compound, symmetry, system, method, remark, result, experiment
TaNb3O8, Cmmm, "(010) surface, 10.5 Å film", GGA-PBE, -, density of states N(E) averaged over approximately EF ± 0.2 eV 0.464 states/eV per atom, -
LiInO, P4/mmm, "F(O) defect, 1 in 8", GGA-PBEsol, -, density of states N(E) averaged over approximately EF ± 0.4 eV 0.137 states/eV per atom, -
Bi₂Br₃I₃, Cm, "ultrathin sheet, 1 layer", PBE+D3(BJ), -, cleavage energy 0.18 J/m^2, -
1T-tantalum disulfide, P-3m1, "ultrathin sheet, 1 layer", PET-OMat-S (machine-learned potential), doubtful: it includes the strain energy of another functional's geometry, formation energy per atom -1.04 eV atom⁻¹, -
(100) CuLiO₂ surface, C2/m, 12.5 Å film, HSEsol, -, calculated minimum vertical band gap 2.461 eV, -
Ga₂In₂Te₂SeS, -, ultrathin sheet, GGA-PBE, -, average distance from each atom to its closest neighbor 2.548 Å; out-of-plane distance between the outermost atoms 5.470 Å; a-axis length 4.064 Å; lattice parameter b 7.006 Å; average bond length from In to its 4 closest atoms 2.721 Å; average bond length from Ga to its 4 closest atoms 2.598 Å, -
monoclinic KH₂N, -, -, r²SCAN, -, formation energy per atom -0.42 eV atom⁻¹, "formation enthalpy = -118 kJ/mol, or -0.306 eV/atom (298 K)"
Ge2SnSi3N8, C2, -, GGA-PBEsol, -, average bond length from Si to its 4 closest atoms 1.763 Å; average bond length from Sn to its 4 closest atoms 1.984 Å, -
(001) PdWSi surface, Pnma, 7.5 Å film, GGA-PBE, -, average distance from each atom to its closest neighbor 2.471 Å; distance between the top and bottom atomic planes of the slab 6.130 Å; min. internuclear distance 2.390 Å, -
PbGe₇, Pmm2, "Sb(Ge) defect (site 4 of 5), 1 in 28", GGA-PBEsol, -, density of states N(E) averaged over approximately EF ± 0.4 eV 0.152 states/eV per atom, -
(11-20) TaTiC surface, P3m1, 10.7 Å film, PET-OMat-S (machine-learned potential), -, specific surface energy 2.84 J/m^2, -
Mg3Zn2CdTe6, P31m, -, RPBE+D3, doubtful: it includes the strain energy of another functional's geometry, mixing enthalpy with respect to P3m1 MgZnTe₂ and P3m1 MgCdTe₂ -4.007 meV atom⁻¹, -
manganese sulfide (MnS), Fm-3m, -, GGA-PBE, doubtful, volume per atom 16.9 Å^3/atom, MnS (F-43m): volume = 21.95 Å³/atom (diffraction)
InGa2As3, I-4m2, "(100) surface, 6.2 Å film", GGA-PBE, -, average distance from each atom to its closest neighbor 2.535 Å; distance between the top and bottom atomic planes of the slab 4.771 Å; min. internuclear distance 2.497 Å, -
Cu₂Ag₃Cl₅, C2/m, -, GGA-PBEsol, -, average bond length from Ag to its 6 closest atoms 2.706 Å, -
HfSiC2, R3m, "(11-20) surface, 6.6 Å film", GGA-PBE, -, specific surface energy 1.47 J/m^2, -
(010) Ti₃ZrN₄ surface, C2/m, 7.7 Å film, GGA-PBEsol, -, work function Φ 2.96 eV, -
(11-20) LiAg₂Cl₂Br surface, P3m1, 3.8 Å film, GGA-PBEsol, -, electron affinity χ 3.65 eV, -
BiAsSe₂Te, R3m, "ultrathin sheet, 1 layer", DFT-LDA, doubtful, electron affinity χ 5.11 eV, -
brookite TiO2, Pbca, "(010) surface, 13.8 Å film", DFT-LDA, -, electron affinity χ 5.87 eV, TiO2 (phase not stated): electron affinity = 4 eV
CoRuSi4, Pmmn, -, GGA-PBE, -, formation energy per atom -0.39 eV atom⁻¹, -
Sn₂GeSSe₅, Cm, -, DFT-LDA, doubtful: it includes the strain energy of another functional's geometry, formation energy per atom -0.29 eV atom⁻¹, -
Sn₃TiO₈, C222, -, MACE-MPA-0 (machine-learned potential), -, volume per atom 13.5 Å^3/atom, -
In3PAs2, P3m1, "(11-20) surface, 6.5 Å film", GGA-PBE, -, electron affinity χ 4.40 eV, -
GeSiO4, Cmmm, "(010) surface, 12.3 Å film", GGA-PBE, -, ionization potential (IP) 7.93 eV, -
(110) Cu₃Fe surface, P4/mmm, 7.2 Å film, DFT-LDA, -, density of states N(E) averaged over approximately EF ± 0.2 eV 0.625 states/eV per atom; spin polarisation of the electronic states near the Fermi level -54.80 %; largest local magnetic moment (spin contribution) 2.715 μ_B, -
NbTaC₂, P3m1, "Mo(Ta) defect, 1 in 9", PW91, doubtful: it includes the strain energy of another functional's geometry, energy of substitution 0.12 eV, -
D022 zirconium trialuminide, -, -, EAM (force field), -, volume per atom 18.5 Å^3/atom, -
NbTaTiC₃, I4mm, "neutral V(C) defect (next to 1 Nb, 4 Ta and 1 Ti), 30-atom cell, from the pure elements", PET-OMat-S (machine-learned potential), -, E_form 0.47 eV, -
(11-20) AlGaPSb surface, R3m, 8.2 Å film, revPBE, doubtful: it includes the strain energy of another functional's geometry, specific surface energy 0.37 J/m^2, -
Na3YCl6, R-3, "(11-20) surface, 7.0 Å film", r²SCAN, -, calculated E_gap 5.35 eV, -
Ni₇PdGe₄Si₄, Pm, "Pb(Ge) defect (next to 6 Ni and 2 Si), 25% Pb", r2SCAN+rVV10, -, density of states N(E) averaged over approximately EF ± 0.4 eV 0.319 states/eV per atom, -